DFT results

formula, symmetry, case, experiment, method, remark, result
AuNi(001) slab, "P4/nmm, #129", 13.9 Å thick film, -, HSE06, doubtful: it includes the strain energy of another functional's geometry, specific surface energy 0.85 J m⁻²
Ga₂In₂Bi₂Se₉, "C2/m, #12", -, -, PET-OMat-S+D3(BJ) (machine-learned potential), -, bulk modulus K 38 GPa
Sn₃GeSSe₇, "P3m1, #156", "V(Sn)[0] center (site 1 of 3), 48 atoms per supercell", -, r2SCAN+D3(BJ), -, average outward displacement of the defect's nearest neighbors -0.391 angstrom; displacement d_max of the most displaced host atom 2.172 angstrom
LaCsTe₂, "R3̄m, #166", -, -, PET-OMat-S+D3(BJ) (machine-learned potential), -, enthalpy of formation -1.48 eV per atom
MoNb, "P4/nmm, #129", -, -, PBEsol, -, V/N 16.3 A^3/atom
VTi₅N₃, "Cmmm, #65", "Fe(V) center, on 1 of 4 sublattice sites", -, PBEsol, -, D(E) averaged from about 0.4 eV below to about 0.4 eV above EF 0.582 states/eV per atom; spin polarisation in the vicinity of the Fermi level 1.33 %; net μ_spin per cell 1.482 μB; largest single-site spin moment (m_max) 1.339 μB
BaSe₂, "C2/c, #15", -, volume = 33.10 Å³/atom (diffraction), PBEsol, -, V/N 31.9 A^3/atom
Pb₄CaS₅(010) slab, "Immm, #71", 8.8 Å thick film, -, r2SCAN, -, mean nearest-neighbor separation 2.861 angstrom; slab thickness between the outermost nuclei 5.865 angstrom; shortest interatomic contact 2.789 angstrom
NbWCrMn, F-43m, "neutral W vacancy, 32-atom cell, from the pure elements", -, WC, doubtful: it includes the strain energy of another functional's geometry, energy of formation 4.06 eV
Mn3Ge, I4/mmm, "Fe substituting for Mn (site 1 of 2), 1 in 24", -, PBEsol+DMFT, -, maximum PM-phase persistent d-shell moment 2.114 μB; largest instantaneous d-shell magnetic moment 2.695 μB
SrGe₂I₅Br, "Cm, #8", -, -, LDA, -, direction-averaged hole mass mh (harmonic mean) 1.061 m_0
Zr6RuSi2, P-62m, -, -, r2SCAN, -, enthalpy of formation -0.61 eV per atom
Ir₅Mo₄Mg, "P4/mmm, #123", -, -, SevenNet-l3i5 (machine-learned potential), without LO-TO splitting, maximum zone-center phonon frequency (no LO-TO splitting) 268 cm-1
AlCo₂Si₂, "P3̄m1, #164", "Mo(Co) center, 5.56% Mo substitution", -, r2SCAN, -, cell parameter a 3.919 angstrom; unit-cell parameter c 4.618 angstrom; average bond length at the dopant site (11 nearest neighbors) 2.581 angstrom; lattice volume change on a per-atom basis 2.065 %
Ba3Al2GeSi, -, "(100) film, about 11 Å thick (on the ordered crystal's own axes), with Mg for the outermost Al", -, PBEsol, -, work function Φ 2.97 eV
Sn₇Ti₁₀, "P3̄1m, #162", -, -, LDA, doubtful: it includes the strain energy of another functional's geometry, enthalpy of formation -0.41 eV per atom